Task: estimate the PBE0-1/3 result for alpha-PbO (P4/nmm) (-1% uniaxial strain along [110]).
Answer: theoretical band gap 2.94 eV
Measurements on unstrained PbO (tetragonal, P4/nmm) find a band gap of 1.9 eV (indirect).

Task: estimate the HSE06 result for Ir4CuZnGa2 (No. 123).
Answer: theoretical band gap 0.00 eV

Task: estimate the r2SCAN result for CoCu2Al3 (No. 164) (in the PtCu2Al3 lattice).
Answer: theoretical band gap 0.00 eV

Q: What does DD-r2SCANH give for CuCNS (No. 186) (-3% [11-20] uniaxial strain)?
A: The theoretical band gap is 4.00 eV.
In the lab, unstrained CuCNS (P63mc) shows a band gap of 3.6 eV.

Q: What does TM give for ordered CsZn1.5Cd2.5PAs2 (No. 42)?
A: The theoretical band gap is 0.36 eV.

Task: estimate the PBE0 result for Pb3Hg3S2Se4 (No. 164) (remark: doubtful).
Answer: theoretical band gap 0.55 eV

Task: estimate the LDA result for NbNi2 (No. 139).
Answer: theoretical band gap 0.00 eV

Task: estimate the r2SCAN result for NaAgSe (No. 67).
Answer: theoretical band gap 2.29 eV

Q: What does DD-r2SCANH give for teepleite (Na2H4BO4Cl)?
A: The theoretical band gap is 9.33 eV.

Task: estimate the HSE06 result for Na2PbF2I4 (No. 139).
Answer: theoretical band gap 1.09 eV

Q: What does LDA give for CsCa2BiO5 (No. 71)?
A: The theoretical band gap is 1.35 eV.

Task: estimate the HSE06 result for NaZn4As3 (No. 166) (+0.8% [11-20] uniaxial strain).
Answer: theoretical band gap 0.72 eV

Task: estimate the HISS result for Ba2MnTeO6 (No. 123) (P4/mmm-ordered, unlike-pair fraction 33%).
Answer: theoretical band gap 0.00 eV

Task: estimate the HSE06 result for NiPtO4 (P-3m1).
Answer: theoretical band gap 1.28 eV

Q: What does HSE12s give for ordered CdSe0.125S0.375Te0.5 (No. 6) (at 2 gigapascals)?
A: The theoretical band gap is 0.95 eV.

Q: What does SCAN give for Mg2MoInO6 (No. 146) ((0001) plane strained biaxially by +2%)?
A: The theoretical band gap is 0.00 eV.

Q: What does r2SCAN+rVV10 give for Sc2FeGaC (No. 123)?
A: The theoretical band gap is 0.00 eV.

Q: What does sX-LDA give for BaRuN3 (No. 12)?
A: The theoretical band gap is 0.30 eV.

Task: estimate the PBEsol result for Ba2ScBiN6 (No. 123) (uniaxial ε_[110] = +2.4%, ε⊥ = 0).
Answer: theoretical band gap 0.00 eV

Q: What does M06-SX give for AgGaSe2 (No. 84)?
A: The theoretical band gap is 3.61 eV.
Experimentally, AgGaSe2 (I-42d) has a band gap of 1.8 eV (powder, optical band gap).

Task: estimate the rev-vdW-DF2 result for W2VReS8 (Imm2).
Answer: theoretical band gap 0.57 eV

Task: estimate the N12-SX result for LiTaO3 (No. 65).
Answer: theoretical band gap 4.06 eV
Experimentally, LiTaO3 (R3c) has a band gap of 4.7 eV.

Q: What does MS2 give for Ta3Os (No. 223) (+0.75% [110] uniaxial strain)?
A: The theoretical band gap is 0.00 eV.

Task: estimate the GW (G₀W₀@HSE06) result for VS2H (No. 160) (+3% [1-100] uniaxial strain).
Answer: theoretical band gap 1.88 eV